First-principles data

| Crystal | Space group | experiment | Functional | Result |
|---|---|---|---|---|
| monoclinic ZrO2 | P21/c | volume = 11.74 Å³/atom (diffraction) | DFT (LDA) | volume 11.3 Å³ per atom |
| TaSi2 | I4/mmm | TaSi2 (P6222): Young's modulus = 357 GPa; TaSi2 (P6422): shear modulus = 151 GPa (295 K, resonant ultrasound spectroscopy) | PET-OMAD-S (machine-learned potential) | shear modulus (Hill average) 105.3 GPa; Young's modulus (Hill average) 262.6 GPa; elastic constant C11 238.9 GPa; elastic constant C12 142.5 GPa; elastic constant C13 116.1 GPa; elastic constant C33 339.8 GPa |